Computed values

compound & space group & case & theory & average volume per atom [Å3/atom] & experimental value \\
\hline
ZnO & F-43m & -2% biaxial strain in the (001) plane & PET-OMAD-S+D3(BJ) (machine-learned potential) & 11 & unstrained ZnO (P63mc): volume 11.90 Å³/atom (293 K, diffraction) \\
CdHgTe$_{2}$ & #156 & - & PET-OMAD-S (machine-learned potential) & 34 & - \\
Ti$_{3}$Sb & #194 & - & r2SCAN & 18 & Ti3Sb (Pm-3n): volume 17.76 Å³/atom (diffraction) \\
beta-tellurium trioxide & - & - & PET-MAD-S 1.6 (machine-learned potential) & 12 & volume 11.35 Å³/atom (diffraction) \\
rutile tin dioxide & - & at p = 1.5 GPa & PBEsol & 12 & SnO2 (P42/mnm) at ambient pressure: volume 11.97 Å³/atom (diffraction) \\
Nb & Im-3m & - & r2SCAN & 18 & volume 18.56 Å³/atom (diffraction) \\
fluorite-type cobalt disilicide & #225 & - & GFN1-xTB (tight binding) & 14 & volume 12.87 Å³/atom (diffraction) \\
Nb$_{2}$CGa MAX phase & #194 & - & SevenNet-l3i5 (machine-learned potential) & 15 & - \\
hexagonal cadmium selenide & - & - & PET-OMAD-S (machine-learned potential) & 28 & volume 28.05 Å³/atom (diffraction) \\
Sc$_{2}$GaN$_{3}$ & #164 & - & MACE-MPA-0 (machine-learned potential) & 11 & - \\
NaCl-type scandium arsenide & - & (001) in-plane biaxial strain of -2.4% & MACE-MPA-0 (machine-learned potential) & 20 & unstrained ScAs (Fm-3m): volume 20.39 Å³/atom (diffraction) \\
hexagonal diamond Si & P63/mmc & +1.5% biaxial strain in the (10-10) plane & r2SCAN & 21 & unstrained Si (Fd-3m): volume 20.02 Å³/atom (298 K, diffraction) \\
RuCu2Al & P-3m1 & - & PBEsol & 13 & - \\
B1 tantalum carbide & - & at p = 15 GPa & PBEsol & 11 & TaC (Fm-3m) at ambient pressure: volume 11.04 Å³/atom (diffraction) \\
Cs$_{2}$HgO$_{2}$ & #139 & - & PBE & 30 & volume 27.46 Å³/atom (diffraction) \\
Zn2STe & P3m1 & +2% biaxial strain in the (0001) plane & PBEsol & 24 & - \\